Calculated properties

[PBE] Co (cobalt metal), thin film exposing the (0001) face, about 10 Å thick, with Cu for the outermost Co: theoretical band gap = 0.00 eV
[PBE+D3(BJ)] trigonal ordered W0.5Mo0.5SSe in P3m1, As incorporated on the S sublattice (As_S) (site 1 of 4), 1 in 12: theoretical gap between filled and empty levels = 0.000 eV
[HSE06] trigonal ordered Zr0.5Ti0.5S2 in P-3m1, under +1% of biaxial strain in the (0001) plane: theoretical widest gap near the Fermi level = 0.797 eV, theoretical gap between filled and empty levels = 0.797 eV
[PBE0@PBE] rhombohedral MgBaC2O6(11-20) slab in R-3m, 10.1 Å film: theoretical smallest direct gap = 6.782 eV
[PBEsol+D3] 4H-stannic sulfide: hole mass (harmonic mean over directions) = 0.672 m_e
[r2SCAN] rock-salt strontium monoxide(110) slab, 7.2 Å film: theoretical smallest direct gap = 2.329 eV; vs measured: SrO (Fm-3m): smallest direct gap 5.79 eV (at X, at an unstated temperature, by optical measurements, on a single crystal)
[r²SCAN+D3(BJ)] rhombohedral antimony(III) iodide in R-3, two-dimensional crystal, 2 layers: cleavage energy = 0.19 J/m2
[PBE] Li3LaCSe in P3m1: bulk modulus = 51 GPa
[PBEsol] monoclinic rubidium iron sulfide (RbFeS2) in C2/c, (001) slab, 9.5 Å film: net moment = 0.50 μB/atom
[PBEsol] Ni (nickel), thin film exposing the (0001) face, about 12 Å thick: net moment = 0.63 μB/atom
[PBE] HfZr2CN2 in Imm2, (010) surface, 6.9 Å film: work function = 2.65 eV
[rev-vdW-DF2] trigonal MoNbS2Se2 in P3m1, neutral vacancy on the Se sublattice (V_Se) (site 2 of 4), 36-atom cell, from the pure elements: defect formation energy = 3.01 eV
[PBEsol] tetragonal intermetallic V2RuFe(110) slab in P4/mmm, 4.1 Å film (remark: doubtful): density of states within about 0.2 eV of the Fermi level = 0.873 states/eV per atom
[vdW-DF2] monoclinic cobalt nickel silicide (CoNi4Si10) in C2/m: volume = 14.5 Å³/atom
[r2SCAN] L11 PtCu in R-3m, (11-20) surface, 8.2 Å film: density of states within about 0.2 eV of the Fermi level = 0.784 states/eV per atom
[PBE+D3(BJ)] trigonal MoTaS2Se2 in P3m1, As incorporated on the S sublattice (As_S) (next to 3 Ta), 1 in 8: lattice constant a = 3.291 Å, lattice constant c = 12.35 Å, mean distance from the doped site to its 3 nearest neighbours = 2.578 Å, change in volume per atom = 0.334 %
[optB88-vdW] cubic zinc antimonide (ZnSb2) in Pa-3, (001) slab, 6.6 Å film (remark: doubtful): density of states within about 0.2 eV of the Fermi level = 0.310 states/eV per atom
[HSE06@PBE] wurtzite magnesium telluride(10-10) slab, 15.8 Å film: theoretical band gap = 3.27 eV; vs measured: bulk MgTe (β, wurtzite, P63mc): band gap 3.49 eV (direct)
[PBE] orthorhombic NbTa2CN2(010) slab in Amm2, 18.5 Å film: work function = 4.50 eV
[PW91] trigonal AlGaNAs(11-20) slab in P3m1, 5.4 Å film (remark: doubtful: it includes the strain energy of another functional's geometry): surface energy = 0.43 J/m2
[r2SCAN] rhombohedral ordered Cd0.5Hg0.5S0.5Te0.5(11-20) slab in R3m, 8.7 Å film (remark: doubtful: it includes the strain energy of another functional's geometry): surface energy = 0.16 J/m2
[r2SCAN] rutile titanium(IV) oxide(110) slab, 16.2 Å film: ionization energy = 7.60 eV; vs measured: ionisation energy 8.2 eV ((110) face)
[PBE] tetragonal SiS2 in I-42d, (110) surface, 8.0 Å film: theoretical band gap = 2.34 eV
[PBEsol] tetragonal ordered SrHf0.5Zr0.25Ti0.25O3 in P4/m: highest zone-centre vibration of the computed cell = 836.8 cm⁻¹